First-principles data

1. Cd$_{3}$O$_{2}$S in Cc: GW (G0W0@r2SCAN) (remark: doubtful: the k-mesh, or the interpolation on it, may be too coarse) calculated largest E$_{g}$ near the Fermi energy 0.314 eV, calculated gap between the highest occupied and lowest unoccupied levels 0.314 eV
2. LiFePO4 in Cmcm: HISS (remark: doubtful) calculated largest E$_{g}$ near the Fermi energy 4.941 eV
3. Sr2PdO4 in Pbam, Cl substituting for O (next to 1 Pd), 1 in 16: hybrid DFT (HSE06) (remark: doubtful: a hybrid seldom loses a moment, so this one has probably kept a false state from its start) calculated largest E$_{g}$ near the Fermi energy 1.500 eV, calculated gap between the highest occupied and lowest unoccupied levels 0.000 eV, total spin magnetic moment of the cell 0.000 μ_B, maximum local spin moment 0.000 μ_B
4. Ga$_{2}$Te$_{5}$ (digallium pentatelluride) in I4/m: DFT (r2SCAN) calculated largest E$_{g}$ near the Fermi energy 1.282 eV, calculated gap between the highest occupied and lowest unoccupied levels 1.282 eV; vs lab value: Ga2Te5 (I4/m): smallest direct gap 1.36 eV (film, optical absorption corrected for scattering)
5. BaTiO$_{3}$ (barium titanium oxide) in C2/m, neutral vacancy on the O sublattice (VO) (site 2 of 3), 30-site supercell: DD-r2SCANH calculated largest E$_{g}$ near the Fermi energy 3.195 eV, calculated gap between the highest occupied and lowest unoccupied levels 2.960 eV; vs lab value: undoped BaTiO3 (tetragonal, P4mm): band gap 3.2 eV (approximate)
6. BaH2O7Cl2 in C2/c, Se substituting for O (site 4 of 4), 1 in 14: r2SCAN0 calculated largest E$_{g}$ near the Fermi energy 4.727 eV, calculated gap between the highest occupied and lowest unoccupied levels 4.727 eV
7. SnSb2Te4 in R-3m: hybrid DFT (HSE06) calculated largest E$_{g}$ near the Fermi energy 0.517 eV, calculated gap between the highest occupied and lowest unoccupied levels 0.517 eV
8. KTeOF$_{3}$ in P2$_{1}$, In atom occupying a Te lattice site (InTe), x_In = 25%: DFT-LDA calculated largest E$_{g}$ near the Fermi energy 3.557 eV, calculated gap between the highest occupied and lowest unoccupied levels 0.122 eV
9. Ge2TeS2 in Cc, neutral S-on-Te antisite, 30-atom cell: r2SCAN-L calculated largest E$_{g}$ near the Fermi energy 1.659 eV, calculated gap between the highest occupied and lowest unoccupied levels 1.659 eV
10. MnRb$_{2}$Se$_{2}$ in Ibam, Co atom occupying a Mn lattice site (CoMn), 1 in every 6 substituted: DFT (r2SCAN) (remark: not the ground state) calculated largest E$_{g}$ near the Fermi energy 1.310 eV, calculated gap between the highest occupied and lowest unoccupied levels 1.310 eV
11. NaScIn2Cl6 in R3, Mg substituting for In (site 2 of 2), 1 in 8: hybrid DFT (HSE06) calculated largest E$_{g}$ near the Fermi energy 3.689 eV, calculated gap between the highest occupied and lowest unoccupied levels 0.138 eV, total spin magnetic moment of the cell 1 μ_B, maximum local spin moment 0.226 μ_B
12. Sc$_{2}$MgGeO$_{6}$ in R3, Sb atom occupying a Ge lattice site (SbGe), x_Sb = 25%: DFT (r2SCAN) calculated largest E$_{g}$ near the Fermi energy 2.994 eV, calculated gap between the highest occupied and lowest unoccupied levels 0.595 eV